[PBEsol] ScAg2InO4 (11-20) surface in P-3m1, 8.1 Å film: EA = 4.1 eV
[PBEsol] Ca2AsI in R-3m: cell volume per atom = 30 Å³ per atom; vs experiment: volume 31.10 Å³/atom (diffraction)
[PBEsol] Rb2MgMnF6 in P4/mmm, neutral Mn self-interstitial (Mn_i), 30-atom cell (remark: not the ground state): total spin moment ms of the cell = 18 μB, largest atomic spin magnetic moment = 4.306 μB
[HISS] CsHPtF6 in C2, neutral vacancy on the F sublattice (V_F) (site 3 of 3), 36-atom cell (remark: doubtful): computed maximum gap around the Fermi energy = 3.510 eV